DFT results

Crystal, Space group, System, Method, Remark, Ionization potential [eV], measured
Ca4Sb2Se, P-6m2, "(11-20) slab, 7.4 Å film", DFT (PBEsol), -, 3.7, -
ZrHfS2Se2, Cm, "2D slab, 1 layer", HSE06@PBE, -, 6.2, -
rhombohedral AlLaO3, -, "(11-20) slab, 10.7 Å film", PBE0@PBE, -, 7.8, -
cubic BAs, F-43m, "(110) slab, 20.4 Å film", HSE06@PBE, -, 5.4, -
SnGeSSe, Pmc21, "2D slab, 2 layers", DFT-LDA, doubtful, 5.1, -
GaS, R-3m, "2D slab, 2 layers", r2SCAN+D3(BJ), -, 6.1, GaS (P63/mmc): ionisation energy 6.5 eV (ultraviolet photoemission in ultrahigh vacuum)
BiSb3Se4Te2, -, 2D slab, HSE06 hybrid DFT, -, 5.8, -
Ga3As2Sb, Cc, "(010) surface, 7.1 Å film", BLYP, -, 4.4, -
Ta2O5, Cmmm, "(100) slab, 9.7 Å film", r2SCAN meta-GGA, -, 6.4, -
HfO2, -, "(100)-cut slab, about 7 Å thick", TPSS, -, 5.7, -
Mo2WS6, Cm, "2D slab, 2 layers", DFT (PBE), doubtful, 5.2, -
GaAlTe2, P3m1, "sheet, 1 layer", PBE+D3, doubtful, 5.4, -
C3Si, R3m, "(11-20) slab, 8.5 Å film", r2SCAN meta-GGA, -, 5.0, -
BAlN2, P3m1, "(11-20) slab, 4.3 Å film", PBE+D4, -, 4.9, -
SnGeSeTe, Pm, "2D slab, 1 layer", DFT-LDA, doubtful, 4.4, -
ordered Cs0.5K0.5F, P4/mmm, "(110) slab, 5.7 Å film", r2SCAN+D3(BJ), -, 5.5, -